Rh2Sb (Pnma) was studied in r²SCAN, where its cell volume per atom equals 16 Å³/atom. As measured, it has a volume of 15.89 Å³/atom (diffraction).

cubic LuZr₂₆O₅₄ (Fm-3m, No. 225) was studied in r²SCAN, where its ΔHf equals -3.7 eV per atom.

Within r²SCAN+rVV10, monoclinic Sc₅GeS₅ (C2/m, No. 12) is found to have a magnetic moment of 0.0 μB/atom.

Within r²SCAN+rVV10, tetragonal AgAl₃As₂Se₂ (P-4m2, No. 115) is found to have a ΔHf of -0.6 eV per atom.

triclinic NbSe₂Br₂ (P-1, No. 2) was studied in HSE06 with spin-orbit coupling, where its calculated band-gap energy equals 1.8 eV.

orthorhombic YScZn (Pnma, No. 62) was studied in r²SCAN, where its ΔHf equals -0.3 eV per atom.

Cd substituting for Ag (CdAg) in monoclinic Ag₅GeO₄ (P2₁/c, No. 14) was studied in a hydrogen-like model (on r²SCAN's band mass) (remark: a hydrogen-like estimate), where its donor energy level below the bottom of the conduction band equals 0.04 eV and its deepest defect transition level, from the nearer of the VBM and CBM equals 0.04 eV.

Within r²SCAN, Sc2SnN (P63/mmc) is found to have a ΔHf of -1.4 eV per atom.